Computed values

When Al5CuTi6 (#65) is calculated with r2SCAN, the lattice parameter a is 3.930 Å, the lattice parameter b is 11.69 Å and the c is 8.192 Å.
We ran r2SCAN on a Cd-on-Mg substitution (CdMg) in Ca2Cu2Mg (#164) (on 1 of 6 sublattice sites) and found that its lattice parameter a is 4.360 Å, its c is 8.031 Å, its mean distance between the dopant and its 6 nearest neighbours is 2.598 Å and its volume change per atom is -0.009 %.
We ran HSE06 on Fr4O5Te (#79) and found that its lattice parameter a is 9.105 Å and its c is 6.256 Å.
We ran r2SCAN on an In-on-Sr substitution (InSr) in Cu2O3Sr (#65) (on 1 of 6 sublattice sites) and found that its lattice parameter a is 3.938 Å, its lattice parameter b is 11.43 Å, its c is 3.423 Å, its mean distance between the dopant and its 8 nearest neighbours is 2.397 Å and its volume change per atom is -2.695 %.
Measurements on CuAlSe2 (chalcopyrite, I-42d) find a density of 4.7 g/cm³. When copper aluminum diselenide (#5) is calculated with rVV10, the lattice parameter a is 5.549 Å, the lattice parameter b is 5.548 Å, the c is 5.687 Å, the ρ is 4.713 g/cc, the mean nearest-neighbour (NN) spacing is 2.504 Å and the average nearest-neighbor distance around Al (CN = 8) is 2.639 Å.
We ran r2SCAN on MoTa4 (#139) and found that its lattice parameter a is 3.255 Å, its c is 16.50 Å, its ρ is 15.57 g/cc, its mean nearest-neighbour (NN) spacing is 2.809 Å and its shortest interatomic distance is 2.786 Å.
As measured, As6BiK3Se12 (P-3) has a = 9.748, c = 7.652 Å (single crystal). We ran r2SCAN on As6BiK3Se12 (#147) and found that its lattice parameter a is 9.844 Å and its c is 7.894 Å.
When AgAlTe4Zn2 (#121) is calculated with r2SCAN, the lattice parameter a is 6.231 Å and the c is 12.20 Å.